Computed values

Crystal & Space group & Case & Method & Remark & Result & experiment \\
\hline
As$_{2}$Hg & No. 33 & on the lattice of ZnAs2 & r2SCAN meta-GGA & - & conduction-band effective mass 0.13 m_e & - \\
Co$_{4}$GaNi$_{3}$ & No. 139 & +1% biaxial strain in the (001) plane & DFT (PBEsol) & - & length of lattice vector a 3.489 Å; cell parameter along the c axis 14.14 Å; theoretical density 9.292 g/cm3; mean nearest-neighbour (NN) spacing 2.442 Å; minimum first-shell coordination distance d$_{min}$ of Co 2.433 Å; maximum first-shell bond length around cobalt 2.522 Å & - \\
C$_{2}$H$_{8}$ClN$_{5}$O & No. 2 & -3% uniaxial strain along [001] & HSE06+D3(BJ) & - & atomic volume 10 Å3/atom & unstrained C2H8ClN5O (P-1): volume 9.67 Å³/atom (120 K, diffraction) \\
MnPd$_{6}$Ta & No. 123 & at 10 GPa & HSE12 & - & atomic volume 14 Å3/atom & - \\
Pd5Ag & C2/m & - & rMS-RPBEl & - & calculated energy band gap 0.0 eV & - \\
Co$_{3}$Sn$_{4}$ & No. 12 & spins ferromagnetic & DFT (PBEsol) & - & length of lattice vector a 12.15 Å; unit cell dimension b 3.989 Å; cell parameter along the c axis 5.157 Å; theoretical density 8.992 g/cm3; mean nearest-neighbour (NN) spacing 2.535 Å; lattice parameter β (conventional cell) 105.7 degrees & - \\
HfK$_{2}$Li$_{2}$S$_{4}$ & No. 12 & on the lattice of K2Li2HfSe4 & HSE06 hybrid DFT & - & bulk modulus 19 GPa & - \\
ZrPdCuIn & F-43m & - & LAK & - & calculated energy band gap 0.0 eV & - \\
AlCd$_{3}$Pt$_{4}$ & No. 139 & - & DFT (PBEsol) & without LO-TO splitting & highest phonon wavenumber at q = 0 (without LO–TO splitting) 253 cm^-1 & - \\
InGa6Sb5As2 & R3m & - & r2SCAN meta-GGA & - & electronic DOS in a window of about ±0.4 eV centered on the Fermi energy 0.043 states/eV per atom & - \\
Hf3TiBi2As2 & P-6m2 & - & vdW-DF-cx & - & calculated energy band gap 0.0 eV & - \\
GeS & No. 44 & - & PET-MAD-S 1.6 (machine-learned potential) & doubtful: it includes the strain energy of another functional's geometry & formation energy from the elements -0.2 eV atom⁻¹ & GeS (orthorhombic, Pnma): formation enthalpy -69 kJ/mol \\
As$_{4}$Ga$_{6}$InSb$_{3}$ & No. 8 & - & r2SCAN meta-GGA & doubtful: the gap is so narrow that the bands may be crossed or inverted & calculated energy band gap 0.0 eV & - \\
ScZrNO2 & Imma & - & PBEsol0 & - & calculated energy band gap 1.9 eV & - \\
Mg2NbN3 & C2/c & - & DFT (PBEsol) & - & bulk modulus 151 GPa & - \\
Au$_{4}$CaPt$_{2}$ & No. 139 & +1.2% uniaxial strain along [110] & HISS & - & electronic DOS in a window of about ±0.2 eV centered on the Fermi energy 0.290 states/eV per atom & - \\
MnWC2 & P63/mmc & - & r2SCAN meta-GGA & doubtful: a missing or small moment may come from starting with too little spin, or none & atomic volume 9 Å3/atom & - \\
Al$_{3}$Cu$_{2}$NiSc$_{3}$ & No. 189 & - & r2SCAN meta-GGA & - & formation energy from the elements -0.6 eV atom⁻¹ & - \\
post-aragonite SrCO3 & Pmmn & - & DFT (PBEsol) & - & formation energy from the elements -2.3 eV atom⁻¹ & SrCO3 (Pnma): formation enthalpy -1220.1 kJ/mol (298 K) \\
C$_{2}$Cr$_{3}$HfN$_{2}$ & No. 166 & - & PET-OMat-S (machine-learned potential) & not the ground state & elastic tensor component C$_{11}$ 363.2 GPa; elastic tensor component C$_{12}$ 139.2 GPa; elastic tensor component C$_{13}$ 117.5 GPa; elastic tensor component C$_{33}$ 340.9 GPa; elastic tensor component C$_{44}$ -43.74 GPa & - \\
PbSSrTe & No. 160 & - & HSE06 hybrid DFT & - & conduction-band effective mass 0.23 m_e & - \\
ZrAs2O6F2 & P-3m1 & -2.4% uniaxial strain along [0001] & r2SCAN+D3(BJ) & doubtful: it relaxed to a cell whose proportions differ from the given one's by over 8% & energy difference ΔE with respect to the unstrained lattice 0.698 meV per atom; uniaxial tensile stress (negative in compression) -0.209 GPa & - \\
BeCdHgSe$_{3}$ & No. 156 & +1% biaxial strain in the (0001) plane, other dimensions held & ωB97X & - & calculated energy band gap 5.6 eV & - \\
ordered Ni$_{2}$Si$_{0.5}$Ge$_{0.5}$ & No. 31 & - & TASK & - & electronic DOS in a window of about ±0.4 eV centered on the Fermi energy 0.383 states/eV per atom & - \\